First-principles data

crystal, space group, case, theory, remark, result, observed
ScPt5In2, I4/mmm, biaxially strained by +1.5% in the (001) plane, r2SCAN, -, lattice parameter a 4.200 Å; cell parameter along the c axis 15.36 Å; density ρ 15.32 g/cm3; average distance from each atom to its closest neighbor 2.813 Å; shortest In–neighbor distance in the first coordination shell 2.802 Å; largest In–ligand distance in the first coordination shell 2.973 Å, -
TiIr5, F-43m, -, LDA, -, mean atomic volume 14.9 Å3/atom, -
HfPd2In, P4/mmm, biaxially strained by +1.6% in the (001) plane, HSE06, -, mean atomic volume 18.5 Å3/atom, -
NpCuSbO, P4/nmm, strained +1.8% in shear between [110] and [001], HSE06, -, highest spin magnetic moment among all atomic sites 3.383 Bohr magnetons, -
ZrSnS2Se2, -, isolated sheet, WC, -, mean density of states in a window of roughly ±0.2 eV centred on E_F 0.142 states/eV per atom, -
UNiSb2, P4/nmm, -, PBEsol, not the ground state, E_f -0.31 eV per atom, -
CuCrS2, P63/mmc, -, MACE-MPA-0 (machine-learned potential), -, c44 10.04 GPa; Poisson's ratio (Voigt–Reuss–Hill average) 0.359; polycrystalline longitudinal sound velocity 5.172 km s⁻¹; v_t (polycrystal) 2.427 km s⁻¹; θ_D^el 306.8 K, "CuCrS2 (R3m): Debye temperature = 261 K (polycrystal, from elastic constants, from pulse-echo speeds of sound at room temperature)"
Cu2Si2PBi3, C2, -, HSE06, -, mean density of states in a window of roughly ±0.2 eV centred on E_F 0.054 states/eV per atom, -
RhNi5Cu4, P4/mmm, -, PBEsol, -, mean atomic volume 11.1 Å3/atom, -
TiNbNi2Zn2, P-3m1, -, r2SCAN, -, E_f -0.28 eV per atom, -
1T-VS2, P-3m1, at 1.5 GPa, HSE06+D3(BJ), -, mean density of states in a window of roughly ±0.2 eV centred on E_F 0.455 states/eV per atom, -
Cs2NiBr5, P4/mmm, -, PBEsol, -, net magnetization 0.00 μB/atom, -
Sn3NbS3Se5, P3m1, -, MS2, -, mean density of states in a window of roughly ±0.4 eV centred on E_F 0.200 states/eV per atom, -
TaNb6WC4, P3m1, biaxially strained by -0.5% in the (0001) plane, CHGNet 0.3.0 (machine-learned potential), -, mean atomic volume 14.0 Å3/atom, -
WFeNi6, P4/mmm, P = 7.5 GPa, r2SCAN, -, net magnetization 0.68 μB/atom, -
Pb2LaBiO6, C2/m, -, r2SCANh, -, calculated lowest direct bandgap 2.769 eV, -